DFT results

CaAgS2 (P4/mmm) by r²SCAN-L => V/N 20.7 Å3/atom
MgSn2P2 (Cmc21) by GGA-PBEsol => calculated density 4.506 g/cm^3, mean NN distance 2.594 Å, a-axis lattice constant 4.004 Å, unit cell dimension b 13.91 Å, unit cell dimension c 8.563 Å, mean distance between the P site and its first-shell neighbors 2.940 Å
AgAuS2 (C2/m) by rev-vdW-DF2 => lowest zone-centre optic mode frequency (negative when imaginary) 45.92 cm⁻¹, R(589 nm) 47.05 %, refractive index at a wavelength of 589 nm 2.642, absorption index k at 589 nm 2.587, refractive index at a wavelength of 193 nm 1.492, absorption index k at 193 nm 1.911
GaAs5Se6Te3 (P3m1), (0001) plane strained biaxially by +3% by evGW0@r²SCAN => calculated smallest valence-to-conduction band gap at the same k-point 0.564 eV
FeRu2 (I4/mmm) by GGA-PBEsol => calculated density 11.41 g/cm^3, mean NN distance 2.555 Å, a-axis lattice constant 2.644 Å, unit cell dimension c 10.75 Å, mean Ru-site bond distance (CN = 12) 2.619 Å
TaS2 (P-6m2), on the lattice of TaSe2 by r²SCAN+D3(BJ) => mean NN distance 2.505 Å, mean S-site bond distance (CN = 3) 2.505 Å
AgGaP2Se6 (P-31c) by r²SCAN+D3(BJ) (remark: doubtful) => mh* (harmonic average over directions) 0.935 mₑ
Li4SiGeS6 (Cm), (001) plane strained biaxially by -1.5% by r²SCAN => V/N 19.2 Å3/atom
KAu2PO4 (I-42m) by revTPSS => R(589 nm) 15.94 %, refractive index at a wavelength of 589 nm 2.245, absorption index k at 589 nm 0.390, refractive index at a wavelength of 193 nm 1.907, absorption index k at 193 nm 0.779
NbCoCu4 (F-43m) by r²SCAN (remark: doubtful: a missing or small moment may come from starting with too little spin, or none) => calculated density 9.162 g/cm^3, mean NN distance 2.479 Å, a-axis lattice constant 6.652 Å, mean Co-site bond distance (CN = 16) 2.787 Å
CdZn3O4 (R-3m) by AK13 => calculated smallest valence-to-conduction band gap at the same k-point 1.181 eV [lab value: CdZn3O4 (alloy, P63mc): band gap = 2.46 eV (film, near-band-edge luminescence)]
trigonal selenium (P3_121) by rev-vdW-DF2 (remark: doubtful: it relaxed to a cell whose proportions differ from the given one's by over 8%) => strong-absorption edge at α = 10 × 10⁴ cm⁻¹ 1.100 eV, R(589 nm) 56.36 %, refractive index at a wavelength of 589 nm 5.991, absorption index k at 589 nm 2.457, refractive index at a wavelength of 193 nm 1.373, absorption index k at 193 nm 1.264 [lab value: refractive index = 2.79 (trigonal, single crystal, at 1060 nm, least principal value)]
Ti3Co2Ni (C2/c), -1.5% [001] uniaxial strain by r²SCAN => calculated band gap Eg 0.00 eV
V6WMo (P4/mmm) by SevenNet-l3i5 (machine-learned potential) => lowest zone-centre optic mode frequency (negative when imaginary) 94.12 cm⁻¹
PbSnSe2 (P2_1/m) by r²SCAN+rVV10 => mean distance between the Se site and its first-shell neighbors 2.945 Å
Al2W2O7 (C2/m), at 10 GPa by LDA+SOC => density of electronic states g(E) within roughly 0.4 eV on either side of the Fermi level 0.108 states/eV per atom
Zn4NiMnGa2 (P4/mmm) by DFT-LDA (remark: not the ground state) => density of electronic states g(E) within roughly 0.2 eV on either side of the Fermi level 0.590 states/eV per atom, spin polarisation near the Fermi level -36.86 %, maximum spin magnetic moment on a single atom 3.075 μ_B
Ti4SiC3 (P6_3/mmc) by PET-OMAD-S (machine-learned potential) => VRH shear modulus G 136.4 GPa, polycrystalline Young's modulus (Hill) 331.3 GPa, elastic constant C11 353.2 GPa, elastic constant C12 107.8 GPa, elastic constant C13 117.4 GPa, elastic constant C33 351.0 GPa
C10H2I2O2S2 (P2_1/c), at a pressure of 3 GPa by optB88-vdW => mh* (harmonic average over directions) 1.337 mₑ
Ag2PbSiO4 (I-4), at a pressure of 4 GPa by HSE => a-axis lattice constant 6.096 Å, unit cell dimension c 6.023 Å, calculated density 7.641 g/cm^3, mean NN distance 1.922 Å, shortest Pb–X distance (X in the first shell) 2.425 Å, maximum distance from Pb to its first-shell neighbors 2.425 Å
Mg3La4Sn (R-3m), lattice fixed to that of Mg3Y4Sn by DFT-LDA => density of electronic states g(E) within roughly 0.2 eV on either side of the Fermi level 0.867 states/eV per atom
Ba3SrGe2O8 (Amm2) by MACE-MPA-0 (machine-learned potential) => VRH shear modulus G 52.14 GPa, polycrystalline Young's modulus (Hill) 131.5 GPa, Hill-averaged Poisson ratio 0.261, vL (polycrystal) 5.135 km s⁻¹, isotropic aggregate VS 2.921 km s⁻¹, θD from the mean sound velocity 392.0 K
Sb2CuTe4 (P3m1) by r²SCAN (remark: doubtful: it includes the strain energy of another functional's geometry) => formation energy from the elements 0.04 eV per atom
C16H20S2 (P-1) by PBEsol+D3(BJ) => V/N 8.4 Å3/atom